Co2NiCu2 (No. 166) was studied in DFT-r2SCAN, where its mean density of states in a window of roughly ±0.2 eV centred on E_F equals 0.751 states/eV per atom, its spin polarisation near the Fermi level equals -63.31 % and its maximum site-projected spin moment equals 1.861 Bohr magnetons. Within GW (G₀W₀@LDA), InAl3P4 (Amm2) (+1% biaxial strain in the (100) plane) is found to have a calculated lowest direct bandgap of 2.133 eV. Mo2Co (I4/mcm) was studied in DFT-r2SCAN, where its mean density of states in a window of roughly ±0.2 eV centred on E_F equals 1.031 states/eV per atom. TiTaNiSi3 (Amm2) was studied in BEEF-vdW, where its heat of formation equals -0.40 eV per atom. Within DFT-PBEsol, CrFe5In2 (No. 139) is found to have a B_0 of 134 GPa. Within DFT-PBEsol, YAsTe (No. 62) (+3% shear deformation between [001] and [100]) is found to have a refractive index at a wavelength of 589 nm of 2.892, a refractive index at a wavelength of 193 nm of 1.321 and an imaginary part of the refractive index at 193 nm of 2.280. SnNi3Au3In3 (P3m1) was studied in SevenNet-l3i5 (machine-learned potential), where its heat of formation equals -0.04 eV per atom. V6NO (No. 148) was studied in DFT-r2SCAN, where its heat of formation equals -0.90 eV per atom. Sc6CoNi (Pmmm) was studied in BEEF-vdW (remark: doubtful: it includes the strain energy of another functional's geometry), where its E − E(I4/mmm ordering) equals -0.653 meV/atom. Within GW (G₀W₀@PBE), wurtzite LiBr (No. 186) is found to have a calculated lowest direct bandgap of 7.348 eV. As measured, LiBr (NaCl structure, Fm-3m) has a band gap of 7.6 eV. RaVSeO6 (No. 149) (at 6 gigapascals) was studied in DFT-r2SCAN, where its mean atomic volume equals 13.7 Å³ per atom. Within DFT (LDA), C4H12Br4FeAs (No. 216) is found to have a maximum site-projected spin moment of 3.548 Bohr magnetons and a reciprocal of the direction-averaged inverse hole effective mass of 1.356 mₑ. Within DFT-r2SCAN, TbPtC2 (No. 38) is found to have a magnetic moment of 1.48 μB/atom. H6SeSBr2 (No. 160) ((0001) biaxial strain, ε = -1%) was studied in sX-LDA, where its calculated lowest direct bandgap equals 5.146 eV. Mg2HgSnSe4 (No. 25) was studied in DFT-r2SCAN, where its lowest ω_opt(Γ) (< 0 if imaginary) equals 30.56 1/cm. GeH8 (No. 119) (at 1 gigapascals) was studied in r2SCAN+D3(BJ), where its calculated lowest direct bandgap equals 6.901 eV. Ti3Cu4 (No. 139) (uniaxially strained by +0.75% along [110]) was studied in SOGGA, where its magnetic moment equals 0.05 μB/atom. Y2Pt6Al (No. 12) ((001) biaxial strain, ε = -0.75%) was studied in PET-OMat-S (machine-learned potential), where its mean atomic volume equals 18.1 Å³ per atom. MgBi2O6 (No. 162) was studied in vdW-DF2, where its modulus of rigidity (Hill average) equals 39.87 GPa, its isotropic Young's modulus in the Voigt–Reuss–Hill (VRH) scheme equals 104.0 GPa, its C11 equals 172.6 GPa, its C12 equals 89.53 GPa, its C13 equals 54.12 GPa and its C33 equals 102.3 GPa. TiAu2 (I4/mmm) (+0.75% biaxial strain in the (110) plane) was studied in DFT-PBEsol, where its mean atomic volume equals 16.8 Å³ per atom. In the lab, unstrained TiAu2 (I4/mmm) shows a volume of 16.74 Å³/atom (diffraction). Within DFT-PBEsol, CuAu-type InGaP2 ((001) biaxial strain, ε = -2.4%) is found to have a m_e* of 0.09 mₑ. As measured, InGaP2 (alloy, F-43m) has an electron mass of 0.092 m_e (film, optically detected cyclotron resonance). Within DFT-r2SCAN, TiIrCu4 (No. 216) ((001) biaxial strain, ε = +1.2%) is found to have a mean density of states in a window of roughly ±0.2 eV centred on E_F of 0.780 states/eV per atom and an avg. in-plane stress (+ = tension) of 3.860 GPa. Within DFT-PBEsol, V2Co4PtGeSi4 (No. 107) (remark: doubtful: the cells may be in different spin or electronic states, so their differences needn't come from the stated change) is found to have a magnetic moment of 0.16 μB/atom. Ac2OH4 (No. 166) was studied in DFT-HSE06, where its B_0 equals 82 GPa.